Computed values

Formula & Space group & System & Method & Calculated band gap [eV] & experimental value \\
\hline
lutecium & P6$_3$/mmc & - & RPBE & 0.00 & band gap = 0 eV (a metal, no gap) \\
Co$_9$NbTa$_2$ & P4/mmm & +1.5% [110] uniaxial strain & GGA-PBE & 0.00 & - \\
Cs2Ge2Cl3I3 & P-4m2 & - & HSE06@PBE & 0.81 & - \\
Zn$_2$PCl & P3m1 & ε$_{biax}$ = +1.5% in the (0001) plane, all other strains zero & rSCAN & 0.00 & - \\
RuSc$_2$LaO$_6$ & R3 & - & r²SCAN & 0.00 & - \\
dicalcium ruthenate & Cmce & - & HSEsol & 0.00 & - \\
InZnScO$_4$ & R3m & biaxial ε$_∥$ = -1%, (0001) plane & LDA & 1.60 & - \\
Mo$_2$WTaSe$_8$ & P-6m2 & biaxial ε$_∥$ = -2.4%, (0001) plane & PBE+D3(BJ) & 0.00 & - \\
AlCu & R-3m & - & LDA & 0.00 & AlCu (C2/m): band gap = 0 eV (metallic, no gap) \\
Ba3MgNb2O9 & P-3m1 & - & HSE06@PBE & 4.69 & - \\
GeCO$_4$ & C2 & - & mBJ & 4.95 & - \\
potassium germanium fluoride & P-3m1 & +1.5% [0001] uniaxial strain & r²SCAN & 6.96 & - \\